Simulation summary

LiMgVO₄ (Cmcm)
functional: r2SCAN meta-GGA
static dielectric constant: 13.6
experiment: static permittivity = 9.1 (microwave dielectric measurement)

SrCu₂Ga (R3̄m)
functional: r2SCAN meta-GGA
phonon-limited resistivity at 300 K along the best direction: 9.99 μΩ cm
ratio of the highest to the lowest resistivity by direction: 9.97
phonon-limited resistivity at 77 K by Ziman's formula in r2SCAN: 2.92 μΩ cm
rise of the phonon-limited resistivity with temperature at 300 K in r2SCAN: 0.35 % per K
Drude lifetime of the electrons at 300 K in r2SCAN: 10.0 fs
plasma energy in r2SCAN: 5.84 eV

Nb₂BCl₂ (P3̄m1)
functional: r2SCAN+rVV10
density: 5.17 g/cm³
energy above competing phases: 3 meV/atom
cohesive energy: 5.76 eV/atom
states at Fermi level: 0.28 per eV per atom

LiBe₂(BO₃)F₂ (R32)
functional: r2SCAN, of the electrons alone, at long wavelengths
birefringence: 0.093
refractive index: 1.336

Sr₂ZnN₂ (I4/mmm)
functional: r2SCAN+rVV10
remark: or more
hole mass in the heaviest direction: 50 mₑ

AlTaO₄ (I4₁md), temperature: 300, grain: 20
functional: r2SCAN meta-GGA
lattice thermal conductivity in its best direction at 300 K by the Boltzmann equation in r2SCAN: 10.98 W/(m K)
lattice thermal conductivity in its worst direction at 300 K by the Boltzmann equation in r2SCAN: 10.56 W/(m K)
ratio of the best direction's lattice thermal conductivity to the worst's at 300 K by the Boltzmann equation in r2SCAN: 1.04
mean lattice thermal conductivity with one isotope of each element at 300 K by the Boltzmann equation in r2SCAN: 10.84 W/(m K)
mean width of the phonons, as a share of their frequency, at 300 K by the Boltzmann equation in r2SCAN: 1.9 %
share of the lattice thermal conductivity that is tunnelling between modes at 300 K by the Boltzmann equation in r2SCAN: 4 %

BaMg₂F₆ (Fm3̄m)
functional: r2SCAN+rVV10
lowest optical vibration at Γ: 97 cm⁻¹
highest vibration at Γ, with the longitudinal shift: 583 cm⁻¹

TiH (P6₃/mmc)
functional: r2SCAN meta-GGA
density: 4.38 g/cm³
energy above competing phases: 109 meV/atom
cohesive energy: 3.82 eV/atom
states at Fermi level: 0.84 per eV per atom

ZrAgAl (F4̄3m)
functional: PET-OMAD, quasi-harmonic to first order (on a structure that the potential relaxed and DFT didn't)
mean linear thermal expansion at 300 K by a learned potential: 9.0 10⁻⁶/K
mean linear thermal expansion from 300 to 1000 K by a learned potential: 9.5 10⁻⁶/K
mean Grüneisen parameter at 300 K by a learned potential: 1.51
thermal expansion along a at 300 K by a learned potential: 9.0 10⁻⁶/K
thermal expansion along b at 300 K by a learned potential: 9.0 10⁻⁶/K
thermal expansion along c at 300 K by a learned potential: 9.0 10⁻⁶/K

LuGa2 (Imma)
functional: r2SCAN meta-GGA
net magnetic moment: 0.00 μB/atom

H₄BN (Amm2)
functional: r2SCAN+rVV10
formation energy: -0.41 eV/atom

Li₂LaSiN₃ (C2/m)
functional: r2SCAN meta-GGA
remark: without LO-TO splitting
highest zone-center phonon frequency: 879 cm-1

AlAsCl₆ (P3̄)
functional: r2SCAN+rVV10
net magnetic moment: 0.00 μB/atom

MgBe₂V₂O₈ (P3̄)
functional: HSE06 hybrid DFT
theoretical least direct gap: 5.03 eV

Cd3SnSe5 (C222)
functional: r2SCAN+rVV10
density: 5.46 g/cm³
energy above competing phases: 21 meV/atom
cohesive energy: 2.94 eV/atom

Cu₂FeGaS₄ (I4̄)
functional: r2SCAN+rVV10
net magnetic moment: 0.00 μB/atom